First-principles data

compound & space group & case & theory & mean atomic volume [Å^3/atom] & experimental value \\
\hline
Y₂Sc₃N₅ & #12 & +1.6% uniaxial deformation along [100] & PBEsol & 12.6 & - \\
LaNdCuO₄ & #107 & - & PBEsol & 13.3 & - \\
AgNiAsBr & #160 & - & PBE & 20.3 & - \\
Au5CuSn6 & P-3m1 & +0.8% biaxial strain in the (0001) plane & r2SCAN & 22.4 & - \\
ordered PbHf₀.₅Zr₀.₅O₃ & #123 & - & PBEsol & 14.1 & - \\
cubic Ag₂O & - & - & vdW-DF & 20.0 & volume 17.50 Å³/atom (diffraction) \\
TaTiN2 & P4/mmm & +0.8% biaxial strain in the (001) plane & CHGNet 0.3.0 (machine-learned potential) & 10.3 & - \\
ordered Si₀.₅Sn₀.₅ & #13 & - & PBE & 22.1 & - \\
SrCu₂O₂ & #141 & (110) plane strained biaxially by -2% & PET-OMat-S (machine-learned potential) & 14.8 & - \\
InH₂F & #123 & - & PBE & 15.9 & - \\
SrVSi₃O₉ & #188 & - & PBE+U & 13.1 & - \\
ordered ZnS₀.₅Se₀.₅ & #160 & - & Stillinger-Weber (force field) & 21.4 & - \\